DFT results

DFT (PBE) gives monoclinic perovskite bismuth manganite [C2/c, #15] (remark: without LO-TO splitting) an ω_max(Γ) of 506 cm⁻¹. In experiments on it, the highest zone-centre phonon is 628 cm⁻¹ (monoclinic distorted perovskite, single crystal, 10 K, infrared reflectivity).
BLYP gives CdCl2 (cadmium chloride) [R-3m, #166] (remark: it relaxed far from the starting structure; without LO-TO splitting) an ω_max(Γ) of 202 cm⁻¹.
r²SCAN, harmonic predicts that Ruddlesden-Popper strontium orthotitanate [I4/mmm, #139] (remark: without LO-TO splitting) has an ω_max(Γ) of 564 cm⁻¹. Experimentally, it has a highest zone-centre phonon of 578 cm⁻¹ (powder, Raman).
optB88-vdW gives rock-salt europium sulfide (remark: without LO-TO splitting) an ω_max(Γ) of 206 cm⁻¹. As measured, it has a zone-centre TO phonon of 178.4 cm⁻¹ (cubic, IR measurement).
PBEsol, harmonic, on the crystal relaxed again in that gives orthorhombic potassium sulfate (remark: without LO-TO splitting) an ω_max(Γ) of 1141 cm⁻¹. As measured, K2SO4 (Pnma) has a highest zone-centre phonon of 1146 cm⁻¹ (powder, Raman).
revPBE gives rock-salt ytterbium telluride (remark: without LO-TO splitting) an ω_max(Γ) of 103 cm⁻¹. Measurements on YbTe (Fm-3m) find a zone-centre TO phonon of 98 cm⁻¹ (IR).
vdW-DF-cx predicts that NaCl-type barium selenide (remark: without LO-TO splitting) has an ω_max(Γ) of 110 cm⁻¹. Experimentally, it has a highest zone-centre phonon of 100 cm⁻¹ (infrared reflection TO mode).
revPBE+D3 gives trippkeite (copper(II) metaarsenite) (remark: without LO-TO splitting) an ω_max(Γ) of 742 cm⁻¹. Measurements on it find a highest zone-centre phonon of 806.4 cm⁻¹ (tetragonal trippkeite (schafarzikite type), 295 K, Raman spectroscopy).
BEEF-vdW predicts that perovskite KCuF3 [I4/mcm] (remark: without LO-TO splitting) has an ω_max(Γ) of 444 cm⁻¹.
revPBE gives 1T-TiSe2 [P-3m1] (remark: it relaxed far from the starting structure; without LO-TO splitting) an ω_max(Γ) of 287 cm⁻¹.
MS2 predicts that rhombohedral chromium tribromide (remark: without LO-TO splitting) has an ω_max(Γ) of 311 cm⁻¹. In the lab, CrBr3 (R-3) shows a highest zone-centre phonon of 278 cm⁻¹ (rhombohedral BiI3 type, single crystal, Raman spectroscopy).
rVV10 predicts that Mn3O4 [I41/amd] (remark: without LO-TO splitting) has an ω_max(Γ) of 584 cm⁻¹. Measurements on Mn3O4 (I41/amd) find a highest zone-centre phonon of 660 cm⁻¹ (tetragonal spinel, single crystal, 300 K, Raman scattering).